Computed values

HSE predicts that a germanium-for-gallium substitution (Ge_Ga) in orthorhombic As1 Ga1 In1 Sb1 in Pmn21 (1 in 8) has a calculated gap between filled and empty levels of 0.000 eV.
optB88-vdW predicts that an indium-for-mercury substitution (In_Hg) (site 2 of 2) in tetragonal ordered Cd0.2Hg0.8Te in I-4m2 (25% In) has a calculated gap between filled and empty levels of 0.000 eV.
BLYP gives a Be dopant on an Ag site in stannite silver zinc tin sulfide (sublattice concentration 1/8) a calculated gap between filled and empty levels of 0.000 eV.
DD-RSH-CAM predicts that Sb substituting for Si in high-pressure clinoenstatite (MgSiO3) in C2/c (25% Sb) has a calculated gap between filled and empty levels of 3.482 eV, a net spin moment of the cell of 1 μB and a largest spin moment on one atom of 0.321 μB.
GGA-PBEsol gives tetragonal ordered PbS0.5Se0.5 in P4/nmm a calculated gap between filled and empty levels of 0.153 eV and a calculated widest gap near the Fermi level of 0.356 eV. Experiment gives PbS0.5Se0.5 (alloy, Fm-3m) a band gap of 0.33 eV (300 K).
LDA gives a zinc-for-tin substitution (Zn_Sn) (site 1 of 2) in orthorhombic Au4 Hf2 Sn4 Zr1 in Fmm2 (1 in 12) a calculated gap between filled and empty levels of 0.036 eV.
GGA-PBEsol predicts that a titanium-for-scandium substitution (Ti_Sc) in a sheet of Sc1 Se2 (1 in 12) has a calculated gap between filled and empty levels of 0.287 eV.
HSE predicts that a molybdenum-for-titanium substitution (Mo_Ti) in ordered inverse spinel Zn2TiO4 (1 in 4) has a calculated gap between filled and empty levels of 1.914 eV, a net spin moment of the cell of 2 μB and a largest spin moment on one atom of 1.669 μB.
r²SCAN predicts that a nickel-for-cobalt substitution (Ni_Co) in monoclinic C2 Co1 La1 in Cc (1 in 8) has a calculated gap between filled and empty levels of 0.000 eV.
HLE16 predicts that a selenium-for-bromine substitution (Se_Br) in rhombohedral Br2 I1 K1 in R-3m (1 in 14) (remark: doubtful: the run may have ended in a false, metastable or unconverged electronic or spin state) has a calculated gap between filled and empty levels of 0.000 eV.
LDA gives a lead-for-copper substitution (Pb_Cu) in stannite Cu2ZnSnS4 (1 in 10) a calculated gap between filled and empty levels of 0.000 eV.
GGA-PBEsol gives triclinic C1 Ge6 Si5 Sn2 in P1 a calculated gap between filled and empty levels of 0.000 eV.
vdW-DF2 gives a selenium-for-arsenic substitution (Se_As) in orthorhombic As2 Cr1 in Pnn2 (1 in 24) a calculated gap between filled and empty levels of 0.000 eV.
HSE predicts that a bismuth-for-tellurium substitution (Bi_Te) (site 6 of 6) in orthorhombic ordered Mg0.5Cd0.5Te in Pmm2 (8.33% Bi) has a calculated gap between filled and empty levels of 0.000 eV.
HSE gives a barium-for-lanthanum substitution (Ba_La) in monoclinic La1 P2 Sb1 in Cm (16.7% Ba) a calculated gap between filled and empty levels of 0.000 eV.
HSE predicts that a neutral indium vacancy defect (Vac_In) (site 5 of 6) in monoclinic In6 P1 Sb5 in Cm (36-atom cell) has a calculated gap between filled and empty levels of 0.000 eV.